First-principles data

## NaInSe₂ (I-42d)
PBEsol results
bulk modulus K: 24 GPa

## VCu (P4/mmm)
PET-OMat-S (machine-learned potential) results
bulk modulus K: 160 GPa

## GaCu₂Ag (P4/mmm)
PET-OMat-S (machine-learned potential) results
bulk modulus K: 108 GPa

## Mn2Co3Pt4Ni3 (P2/m)
MACE-MPA-0 (machine-learned potential) results
bulk modulus K: 197 GPa

## Fe2Co3PdNi2 (Cmmm)
PBEsol results
bulk modulus K: 223 GPa

## MnNi₂ (C2/m)
MEAM (force field) results
bulk modulus K: 179 GPa

## AlTe (Fm-3m)
r2SCAN results
bulk modulus K: 58 GPa

## Mn₂P (I4/mcm)
MACE-MPA-0 (machine-learned potential) results
bulk modulus K: 167 GPa

## In₂BiSe (P4/mmm)
PBEsol results
bulk modulus K: 54 GPa

## Al₃Te₂ (R-3m)
PBEsol results
bulk modulus K: 55 GPa

## Lu₂Si₂O₇ (C2/m)
r2SCAN results
bulk modulus K: 158 GPa

## La4Zn3 (R-3)
r2SCAN results
bulk modulus K: 43 GPa

## Hf₄GaS₈ (F-43m), on the lattice of Ti4GaS8
r2SCAN results
bulk modulus K: 112 GPa

## TiRuNi₂Si₅ (P3m1)
PET-OMat-S (machine-learned potential) results
bulk modulus K: 153 GPa

## ZrTiPt₂Si₂ (R3m)
PBEsol results
bulk modulus K: 173 GPa

## C₁₂H₄F₄At₂O₂ (P-1)
r2SCAN+D3(BJ) results
bulk modulus K: 10 GPa

## MgAg₆Al (P4/mmm)
SevenNet-l3i5 (machine-learned potential) results
bulk modulus K: 87 GPa

## Co₂NiPd (P2₁/m)
PET-OMat-S (machine-learned potential) results
bulk modulus K: 167 GPa

## KHF₂ (P6₃/mmc)
SevenNet-0 (machine-learned potential) results
bulk modulus K: 19 GPa
expt.: KHF2 (I4/mcm): bulk modulus = 25.1 GPa (powder)

## NaScAg₂Cl₆ (R3)
optPBE-vdW results
remark: doubtful
bulk modulus K: 28 GPa

## Sc₂GeS₄ (Fd-3m)
r2SCAN results
bulk modulus K: 63 GPa

## Cu₄RuAl₅ (P4/mmm)
PBEsol results
bulk modulus K: 145 GPa

## Ir₃Si₄ (R-3m)
MACE-MPA-0 (machine-learned potential) results
bulk modulus K: 200 GPa

## VZnCd₂ (P4/mmm)
MACE-MPA-0 (machine-learned potential) results
bulk modulus K: 74 GPa